Computed values

Crystal  Space group  System  Method  Remark  Result  observed
orthorhombic Ca4Dy2NiAl2O11  Immm  -  r²SCAN  -  atomic volume 11.5 A^3/atom  -
tetragonal LaCoN  P4_2/mmc  -  r²SCAN  -  E_form -0.85 eV atom⁻¹  -
tetragonal ThSnS  P4/nmm  -  r²SCAN+rVV10  -  shear modulus 60 GPa; tensile modulus 149 GPa  -
Zr3Ta2Si3O  P63/mcm  -  r²SCAN  -  atomic volume 15.6 A^3/atom  -
monoclinic Fe4Te5  P2/c  -  r²SCAN  -  shear modulus 10 GPa; tensile modulus 24 GPa  -
tetragonal TiSn2O6  P4_2/mnm  temperature: 300  r²SCAN  -  largest principal value of the r2SCAN BTE lattice thermal conductivity tensor at 300 K 21.16 W/mK; average lattice thermal conductivity κL at 300 K without isotope scattering (Boltzmann transport equation, r2SCAN) 19.25 W/mK; τ_4ph⁻¹/τ_tot⁻¹ for heat-carrying modes (r2SCAN-BTE, T = 300 K) 4.0 %; κ-weighted median phonon MFP (r2SCAN, BTE, 300 K) 62.9 nm; lattice thermal conductivity along the a axis at 300 K from the Boltzmann transport equation with r2SCAN 17.60 W/mK; κ_lat,b (300 K, BTE, r2SCAN) 17.60 W/mK  -
beta-copper thiocyanate  P6_3mc  -  HSE  -  atomic volume 17.9 A^3/atom  CuSCN (Pbca): volume = 16.53 Å³/atom (diffraction)
monoclinic CuMgPtO4  P2/m  -  r²SCAN+rVV10  -  E_form -1.12 eV atom⁻¹  -
tetragonal TlBa3Cu8Te2Se6 (111) surface  P4/mmm  -  r²SCAN  -  work function 4.71 eV  -
Tb4Ga2O9  P21/c  -  HSE  4f levels left out  calculated bandgap 5.22 eV  -
rhombohedral ScCm7Mo6O30  R-3  -  r²SCAN+U  -  maximum local moment m_max 6.55 μ_B; magnetic polarization J 0.00 T; energy by which FM order is favored over the best competing order -4 meV per magnetic atom  -
orthorhombic BaPd4Sb3  Cmcm  -  r²SCAN  -  atomic volume 24.0 A^3/atom  -